First-principles data

compound	space group	case	method	remark	ionization potential [eV]	observed
Ge5Si	No. 156	(11-20) surface plane, 8.1 Å film with H-terminated surfaces	BLYP	-	4.36	-
As2Ga2InP	No. 44	(1 0 0) surface plane, 8.1 Å thick	GGA-PBEsol	-	5.11	-
zinc-blende ZnS	F-43m	(110) surface, 17.0 Å film	PBE0@PBE	-	7.26	ionisation energy 7.5 eV ((110) face, photoemission)
GeSSnTe	No. 160	(11-20) surface plane, 4.2 Å thick	HSE06@PBE	-	5.17	-
BeCdSe3Zn	No. 156	(11-20) surface plane, 7.9 Å thick	PBEsol+D3(BJ)	-	5.81	-
Cr3CoS4Br4	-	sheet	GGA-PBE	-	5.78	-
BiS3Sb	No. 8	two-dimensional (2D) nanosheet, 2L	PBE+D3(BJ)	doubtful	5.72	-
Hg2Te3Zn	No. 44	(0 1 0) surface plane, 13.8 Å thick	PBEsol+D3	-	5.08	-